Computed values

With DFT-HSE06, we obtain for GaAlAgLiS₄ (I-4) (remark: doubtful: it includes the strain energy of another functional's geometry) a ΔE_mix vs. I-42m LiAgAl₂S₄ and I-42m LiAgGa₂S₄ of 0.586 meV atom⁻¹.
Calculations on PdTiGe (P-62m) with HSE03 yield a volume per atom of 15.5 A^3/atom. Experimentally, it has a volume of 15.52 Å³/atom (293 K, diffraction).
Calculations on IrNbTaHf (F-43m) with OFR2 yield a formation energy per atom of -0.46 eV atom⁻¹.
Calculations on ZnAg₂SiS₄ (I-42m) with r²SCAN+SOC yield a formation energy per atom of -0.60 eV atom⁻¹.
Calculations on ZnCd₂Se₃ (Cm) with PET-OMAD-S (machine-learned potential) yield a volume per atom of 26.2 A^3/atom.
With DFT-PBEsol, we obtain for ZnLuAsO (R-3m) a Θ_D (elastic) of 333.7 K.
Calculations on Ca₂GeSe₄ (Ama2) with DFT-PBEsol yield a Θ_D (elastic) of 217.8 K.
With SG4, we obtain for Ag₇Pd (Fm-3m) a volume per atom of 16.3 A^3/atom.
With DFT (LDA), we obtain for GaSc₂N₃ (P3m1) a theoretical minimum direct band gap of 2.668 eV.
Calculations on BiYNa₂Te₄ (P2/m) (under biaxial strain of +2% in the (100) plane, other dimensions fixed) with WC yield an E(ε) − E(0) of 5.284 meV atom⁻¹ and an avg. in-plane stress (+ = tension) of 1.245 GPa.
With DFT-r2SCAN, we obtain for CaMg2Ag2 (I4/mmm) (-1% biaxial strain in the (100) plane) a lowest optical-branch frequency at the BZ center (negative for an imaginary mode) of 81.64 cm^-1.
With MACE-MPA-0 (machine-learned potential), we obtain for SnHg₂CdTe₄ (I-4) a lowest optical-branch frequency at the BZ center (negative for an imaginary mode) of 15.37 cm^-1.
With DFT-PBEsol, we obtain for Li2MgCd (Fm-3m) an electron-phonon resistivity at 300 K of 8.2 micro-ohm cm.
With mTASK, we obtain for WTaCN (Pm) an electronic DOS in a window of about ±0.2 eV centered on the Fermi energy of 0.053 states/eV per atom.
With DFT-PBEsol, we obtain for chalcopyrite magnesium silicon nitride (I-42d) a theoretical minimum direct band gap of 3.560 eV. In the lab, MgSiN2 (Pna21) shows a smallest direct gap of 6.35 eV (film, optical transmittance).
Calculations on IrSb₂ (Fm-3m) with MS0 yield a formation energy per atom of -0.23 eV atom⁻¹.
Calculations on Mg2Ta2O7 (C2/m) with DFT-r2SCAN yield a theoretical band gap of 4.47 eV.
Calculations on AuSbF6 (R-3) with DFT-PBEsol (remark: doubtful) yield a lowest optical-branch frequency at the BZ center (negative for an imaginary mode) of 46.46 cm^-1.
With r²SCAN+rVV10, we obtain for MoWSnSe₆ (Cm) (at the lattice parameters of SnWMoS₆) an electronic DOS in a window of about ±0.2 eV centered on the Fermi energy of 0.191 states/eV per atom.
With DFT-r2SCAN, we obtain for ordered Cd₀.₅Mg₀.₅S (Pmn2₁) (+2.4% [001] uniaxial strain, lateral dimensions fixed) a lowest optical-branch frequency at the BZ center (negative for an imaginary mode) of 51.03 cm^-1, a mean high-frequency relative permittivity of 4.516 and an isotropically averaged refractive index n(λ → ∞) of 2.125.
With DFT-PBEsol, we obtain for LiKTe (P-6m2) a formation energy per atom of -0.99 eV atom⁻¹.
With RS-DDH, we obtain for CdZn3Se4 (R3m) a theoretical band gap of 1.93 eV. In experiments on CdZn3Se4 (alloy, F-43m), the band gap is 2.46 eV (film, 15 K, photoluminescence).
Calculations on A15 InNb₃ (at 6 GPa) with SG4 yield an electronic DOS in a window of about ±0.2 eV centered on the Fermi energy of 1.499 states/eV per atom.
Calculations on m-hafnium oxide (under biaxial strain of +2% in the (010) plane, other dimensions fixed) with PET-OMat-S (machine-learned potential) yield an E(ε) − E(0) of 12.39 meV atom⁻¹ and an avg. in-plane stress (+ = tension) of 8.139 GPa.